First-principles data

Calculations on YSc3O6 [P21/m] with r2SCAN meta-GGA yield a hole polaron level depth (ε_pol − E_VBM) of 1.44 eV, a self-trapping energy EST of a hole of 0.32 eV and a depth of the self-trapped hole level on O of 1.44 eV. With HSE06 hybrid DFT, we obtain for Ga7Ti(BF4)8 [No. 1] a computed energy band gap of 1.47 eV. With HSE06+D3, we obtain for Cu2ZnGeSe2S2 [No. 31] an enthalpy of formation of -0.51 eV atom⁻¹. With HSE06+D3, we obtain for WS2 [P63/mmc] an atomic volume of 16.8 Å³ per atom. Measurements on it find a volume of 17.68 Å³/atom (diffraction). Calculations on interstitial Al in β-Ga2O3 [No. 12] with the study of a defect (r2SCAN, against HSE06's band edges) yield a defect formation energy at mid-gap under the most favorable growth conditions of 0.20 eV and an interstitial E_f at EF = Eg/2 (elemental chemical potential) of -3.03 eV. Calculations on chalcopyrite CuGaS2 [No. 122] with r2SCAN meta-GGA yield a r2SCAN-calculated ε_inf of 7.28. Measurements on it find an electronic permittivity of 6.15 (chalcopyrite). Calculations on MnAl3 [P-1] with r2SCAN meta-GGA yield an atomic volume of 15.3 Å³ per atom. Calculations on MAB phase Mn2AlB2(061) surface with r2SCAN meta-GGA yield a surface energy σ of 1.95 J/m^2. With r2SCAN+rVV10, we obtain for CaCTeO5 [No. 61] a shear modulus μ of 34 GPa and a tensile modulus of 88 GPa. With DFT-LDA, we obtain for La2Rh2Cd(001) surface [No. 127] a work function of 2.47 eV. Calculations on ZnGaAsS(11-20) surface [No. 160] with band alignment (HSE06, as a correction to r2SCAN+rVV10) yield a HSE06 driving force for photocatalytic H₂ evolution at pH 7 of 0.56 eV, a HSE06 driving force for water oxidation at pH 7 of 0.25 eV and a HSE06 limiting driving force for water splitting at pH 7 on the most stable surface of 0.25 eV. Calculations on LiIr2Zn4 [I4/mmm] with r2SCAN meta-GGA yield an enthalpy of formation of -0.29 eV atom⁻¹. With r2SCAN meta-GGA, we obtain for ZnSe [No. 225] a bulk modulus B0 of 82 GPa. Experimentally, ZnSe (F-43m) has a bulk modulus of 61.8 GPa. Calculations on SrPd2Ga2(111) surface [No. 129] with r2SCAN meta-GGA yield a surface energy σ of 1.02 J/m^2. With r2SCAN meta-GGA, we obtain for a single gallium impurity atom in FeIr4 [No. 87] an enthalpy of solution of Ga of -0.55 eV, an E_sol(Ga) at the solubility limit of 0.42 eV and a volume change per Ga solute atom of 1.7 Å3. Calculations on a neutral Bi vacancy in K2AuBi [Cmcm] with r2SCAN meta-GGA yield a change in net magnetic moment per vacancy of 0.00 μB. Calculations on CaMgSb2 [No. 62] with r2SCAN+rVV10 yield an atomic volume of 27.6 Å³ per atom. Calculations on Hf2N [No. 136] with r2SCAN meta-GGA yield a r²SCAN ΔE_ads(F) of -3.588 eV. With r2SCAN meta-GGA, we obtain for podlesnoite (BaCa2(CO3)2F2) a computed energy band gap of 5.41 eV. Calculations on MnP-type PtGe(101) surface [No. 62] with r2SCAN meta-GGA yield a surface energy σ of 1.16 J/m^2. Calculations on Fe2Ge3O8 [No. 12] with HSE06 hybrid DFT yield a net magnetic moment μ of 0.00 μB per atom. With r2SCAN meta-GGA, we obtain for Li3Ni2In3 [No. 160] a bulk modulus B0 of 73 GPa. Calculations on Cu2MgSnTe4 [I-42m] with derived from HSE06, and from the study of doping limits (r2SCAN, against HSE06's band edges) yield an energy difference between the n-type and p-type doping limits of 0.45 eV. With r2SCAN+rVV10, we obtain for Ca2InCl5 [P21/c] a ρ_calc of 3.14 g cm⁻³, a signed distance to the hull of all other phases (positive above) of 3 meV atom⁻¹ and a cohesive energy of the solid of 4.04 eV atom⁻¹. Calculations on YMoO3 [No. 62] with r2SCAN+U, Reuss's bound at 300 K yield a r2SCAN+U Reuss bulk modulus BR at 300 K of 174.6 GPa. With r2SCAN meta-GGA, we obtain for the (001) surface of CaY2O4 [Pnma] a surface energy σ of 0.92 J/m^2. With DD-r2SCANH, we obtain for chalcopyrite-type BeSiP2 a computed energy band gap of 2.01 eV. Calculations on LiHgPS4 [No. 82] with optB86b-vdW yield a net magnetic moment μ of 0.00 μB per atom. Calculations on a neutral vacant N site in Hf4FeN2 [No. 63] with r2SCAN meta-GGA yield a change in net magnetic moment per vacancy of 0.07 μB. Calculations on V64Al31SnC32 [No. 187] with r2SCAN meta-GGA yield a net magnetic moment μ of 0.00 μB per atom. Calculations on YAg7Al5 [No. 44] with r2SCAN meta-GGA yield a shear modulus μ of 43 GPa and a tensile modulus of 114 GPa. With r2SCAN meta-GGA, we obtain for Ca2Ga3 [No. 43] a specific surface energy of the easiest face in its most favourable termination of 0.66 J/m^2 and a work function Φ for the most stable facet and termination of 2.86 eV.